HfZr2S6 [P-31m] | r2SCAN+rVV10 | mean atomic volume 23 Å³ per atom
La2BeGeO6 [Fm-3m] | DFT-r2SCAN | mean atomic volume 11 Å³ per atom
ZnBeGe2N4 [Pmn21] | DFT-HSE06 | mean atomic volume 10 Å³ per atom
Ca5Pb6Bi4Te18 [C2/m] | r2SCAN+rVV10 | mean atomic volume 34 Å³ per atom
Sr2TaAs3O12 [P-31m] | DFT-HSE06 | mean atomic volume 13 Å³ per atom
tin(II) sulfide (SnS) [Im-3] | r2SCAN+rVV10 | mean atomic volume 29 Å³ per atom; vs lab value: SnS (Pnma): volume = 24.54 Å³/atom (diffraction)
YRu2Si2 [I4/mmm] | DFT-r2SCAN | mean atomic volume 17 Å³ per atom
Ag19Te2 [P-4m2] | r2SCAN+rVV10 | mean atomic volume 19 Å³ per atom